Sr₂SbCl (P3m1), neutral Sr vacancy defect (6-fold site), supercell of 36 atoms
functional: WC
remark: doubtful: the moment doesn't fit the electron count, so bands are partly filled on this k-mesh
total spin moment per cell: 0.514 μ_B
maximum atom-resolved spin moment: 0.116 μ_B

vacancy-ordered double perovskite Cs2SnCl6 (Fm-3m)
functional: PBE0@PBE
calculated max. energy gap near EF: 4.731 eV
calculated gap between the highest occupied and lowest unoccupied levels: 4.731 eV
observed: optical gap 4.53 eV (powder, diffuse reflectance)

2H-tungsten diselenide, Cl atom occupying a Se lattice site, biaxial ε∥ = +4.5% on (0001), doping level 1/16
functional: PBE
remark: doubtful: it includes the strain energy of another functional's geometry
substitution energy E_sub: 1.2 eV

CoFe, film with its surfaces parallel to the (110) planes, roughly 10 Å in thickness, outermost Fe sites occupied by Hf
functional: PBEsol
calculated Eg: 0.0 eV